Computed values

compound	space group	system	method	remark	result	observed
Cu8SnGe	P422	-	SCAN	doubtful: it includes the strain energy of another functional's geometry	enthalpy of formation 0.15 eV/atom	-
Co2AgAl3	P4/mmm	-	DFT (LDA)	-	mean density of states in a window of roughly ±0.4 eV centred on EF 0.466 states/eV per atom	-
Au₆RhZr₂	C2/m, monoclinic	(010) facet, 7.7 Å film	DFT-HSE06	-	E_vac − EF 4.44 eV	-
AgBa₂Ge₃Zn₄	P4̄m2, tetragonal	In substituting for Ag (In_Ag), 1 in 4	DFT-HSE06	-	energy of substitution -0.37 eV	-
BaCu2Al3	Cmcm	neutral Ba vacancy, 24-atom cell	DFT-PBEsol	-	mean density of states in a window of roughly ±0.4 eV centred on EF 0.333 states/eV per atom	-
CsCl-type LaTl	-	(110) facet, 5.5 Å film	DFT-r2SCAN	-	specific surface energy 0.75 J/m^2	-
Pd3ZnIn2	P4/mmm	(101) surface, 12.0 Å film	DFT-r2SCAN	-	E_vac − EF 4.29 eV	-
SnTe	Pnma	sheet, 2 layers	DFT-HSE06	-	theoretical energy band gap 0.77 eV	SnTe (ferroelectric distorted rock salt, 1 unit cell thick, Fm-3m): band gap 1.5 eV (few layers, film, 0.63 nm, (001) face, 4.7 K, scanning tunneling spectroscopy)
CoNiCu3	R3m	(11-20) surface, 3.7 Å film	HISS	-	net magnetization 0.62 μB per atom	-
Mg₅Sc₄	I4/mmm, tetragonal	-	DFT-HSE06	-	theoretical energy band gap 0.00 eV	-
K5AuCl4	C2/m	(010) surface, 8.9 Å film	DFT-HSE06	-	specific surface energy 0.23 J/m^2	-
Mn₂NbS₆	-	2D sheet	DFT-r2SCAN	-	lattice parameter a 3.362 angstrom; lattice constant b 17.32 angstrom; thickness t measured between outermost atomic centres 2.957 angstrom	-